How well do first-principles methods describe SbTe2F6 (P-1)?

Volume: calculated: r2SCAN+rVV10 18.49 Å³/atom; HSE06+D3 18.73 Å³/atom | expt.: 19.62 Å³/atom (diffraction)